DFT results

PET-MAD-S 1.6 (machine-learned potential) predicts that MgAu4In2 (No. 139) has an energy of formation of -0.22 eV per atom.
SevenNet-l3i5+D3(BJ) (machine-learned potential) gives Ba3Ga2O6 (I4/mmm) (remark: without LO-TO splitting) a top optical phonon of 589 cm⁻¹.
HSE06 predicts that Be2Si2PAs3 (No. 5) has a calculated band gap of 1.60 eV.
WC predicts that Na6O2ClBr (Cmmm) (remark: doubtful: it includes the strain energy of another functional's geometry) has an energy of formation of -1.55 eV per atom.
HSEsol gives MnCo5Ga4 (P4/mmm) a density of states within about 0.2 eV of the Fermi level of 0.353 states/eV per atom, a spin polarisation near the Fermi level of -17.64 % and a largest spin moment on one atom of 3.719 μB.
r²SCAN+D3(BJ) gives C18H14O2Se2 (No. 2) (remark: without LO-TO splitting) a top optical phonon of 3185 cm⁻¹.
vdW-DF-cx gives SrCdYTaO6 (No. 216) a volume of 13.9 Å³ per atom.
PBEsol predicts that Ag3TaSeTe3 (No. 160) (remark: without LO-TO splitting) has a top optical phonon of 295 cm⁻¹.
PBEsol predicts that TiGeO4 (No. 115) has a volume of 9.7 Å³ per atom.
TPSS predicts that B5N4As (No. 44) has a density of states within about 0.2 eV of the Fermi level of 0.025 states/eV per atom.
PBEsol predicts that SrAcFeO4 (No. 107) (magnetic ordering: UUD) has a net moment of 0.14 μB per atom.
PBEsol gives AlGeTaO6 (No. 102) (uniaxial strain ∥ [001]: +3%) a hole mass (harmonic mean over directions) of 1.569 m_e, an energy relative to the unstrained cell of 10.53 meV/atom and a uniaxial stress, positive in tension of 11.26 GPa.
LDA gives rhombohedral perovskite potassium niobium oxide (ε_biax = -3% in the (11-20) plane) a volume of 12.0 Å³ per atom. Experimentally, unstrained KNbO3 (P4mm) has a volume of 12.98 Å³/atom (diffraction).
HSE06 gives Zn2PN3 (No. 36) (ε_biax = +2% in the (001) plane) a calculated smallest direct gap of 4.817 eV, an energy relative to the unstrained cell of 10.01 meV/atom and a mean in-plane stress, positive in tension of 7.413 GPa.
r2SCAN predicts that InAu3O6 (No. 2) has a shear modulus (Hill average) of 40.32 GPa, a Young's modulus (Hill average) of 108.5 GPa, a Poisson's ratio (Hill average) of 0.345, a longitudinal speed of sound in a polycrystal of 4.193 km/s and a transverse speed of sound in a polycrystal of 2.039 km/s.
PBEsol gives AgAu2In (Cmc21) a density of states within about 0.2 eV of the Fermi level of 0.296 states/eV per atom.
HSE06 gives Ti2CoNiSi2 (No. 160) (ε_biax = +3% in the (0001) plane) a calculated band gap of 0.00 eV.
PBEsol predicts that ScTi2N3 (P-3m1) has a lowest optical phonon at the zone centre (negative if imaginary) of 194.3 cm⁻¹.
PBEsol predicts that FeCoIn (No. 194) has a calculated band gap of 0.00 eV.
PBEsol predicts that SiSn (F-43m) has a volume of 26.9 Å³ per atom.
MS0 gives C6H10Cl4N4Pt (No. 2) (external pressure of 1.5 GPa) (remark: doubtful) a hole mass (harmonic mean over directions) of 4.331 m_e.
LDA gives Sr2CuPd3P4 (No. 115) (ε_biax = -3% in the (001) plane) (remark: doubtful) a density of states within about 0.2 eV of the Fermi level of 0.320 states/eV per atom.
rev-vdW-DF2 predicts that cyclododecasulfur (sulphur) (ε_biax = +3% in the (001) plane) (remark: doubtful: the result may have an error that comes from the set-up or the analysis) has a mean electron mass of 0.80 electron masses.
MACE-MPA-0 (machine-learned potential) gives MgZn3Hg2S6 (No. 1) an energy of formation of -0.68 eV per atom.